Simulation summary

| formula | symmetry | system | experiment | functional | remark | result |
|---|---|---|---|---|---|---|
| HgHfCl6 | R-3 | +1.5% uniaxial strain along [0001] | - | r2SCAN | - | lattice parameter a 6.340 Å; unit-cell edge length c 17.79 Å; crystallographic density D_x 4.759 g/cm^3; mean nearest-neighbour (NN) spacing 2.488 Å; d_min(Cl–first shell) 2.459 Å; largest Cl–ligand distance in the first coordination shell 2.693 Å |
| HgZn3Se2Te2 | Cm | - | - | PBEsol | - | Hill-averaged shear modulus G_H 21.12 GPa; aggregate Young's modulus Y (VRH) 55.93 GPa; polycrystalline Poisson's ratio ν (Hill average) 0.324; aggregate compressional wave velocity V_P 3.585 km s⁻¹; v_t (polycrystal) 1.830 km s⁻¹; elastic-constant Debye temperature T_D 204.4 K |
| Sb2AsS2 | C2/m | pressurized to 3 GPa | Sb2AsS2 (C2/m) at ambient pressure: volume = 24.04 Å³/atom (diffraction) | SCAN+rVV10 | - | volume 23 Å³ per atom |
| VFeCoGa | F-43m | +0.8% biaxial strain parallel to (001) | - | PBEsol | - | magnetization M 0.2 Bohr magnetons per atom |
| Al4NAs2Bi | I-4 | - | - | r2SCAN | - | crystallographic density D_x 4.835 g/cm^3; mean nearest-neighbour (NN) spacing 2.183 Å; lattice parameter a 5.521 Å; unit-cell edge length c 10.83 Å; average distance from the Bi site to its 4 nearest neighbors 2.640 Å |
| NbAsS | Immm | - | - | LDA | - | calculated bandgap 0.0 eV |
| LiLa2CuO2Te2 | P-4m2 | - | - | PBEsol | doubtful: two programs disagree under PBEsol | birefringence (n_e − n_o) -0.148 |
| TiTaNbC3 | P4mm | cell parameters taken from VTaNbC3 | - | r2SCAN | - | ab-plane electron-phonon resistivity at 300 K 20.64 micro-ohm cm; c-axis ρ_e-ph at 300 K 18.39 micro-ohm cm; dimensionless electron–phonon coupling λ_el-ph 0.696; electron MFP at 300 K 4.872 nm |
| Ba2Pd2SiGe5 | Amm2 | +1.2% shear deformation between [010] and [100] | - | HISS | - | calculated bandgap 0.0 eV |
| hexagonal MgB2 | - | uniaxial [11-20] strain of -3% | - | LDA | doubtful | E_strain 11.08 meV/atom |
| Mg2CuAlSe4 | I-42m | -3% biaxial strain parallel to (100) | - | PET-OMAD-S (machine-learned potential) | - | volume 23 Å³ per atom |
| 9R perovskite BaSiO3 | - | -4.5% [1-100] uniaxial strain, lateral dimensions fixed | - | M05-2X | - | calculated bandgap 9.7 eV |
| α-Zr | P6_3/mmc | +3% shear deformation between [11-20] and [0001] | - | SCAN+rVV10 | - | density of states N(E) averaged over approximately E_F ± 0.2 eV 0.938 states/eV per atom; average band velocity magnitude at E_F 3.318 10⁵ m/s; E_strain 1.588 meV/atom; shear stress 0.794 GPa |
| TiRu3 | P63/mmc | - | - | HISS | - | volume 14 Å³ per atom |
| Sn2F3Br | Cmcm | cell parameters taken from Sn2F3I | - | DD-PBE0 | - | calculated bandgap 4.4 eV |
| Zr2Ag3Ge | Pmm2 | - | - | r2SCAN+SOC | - | E_f -0.2 eV atom⁻¹ |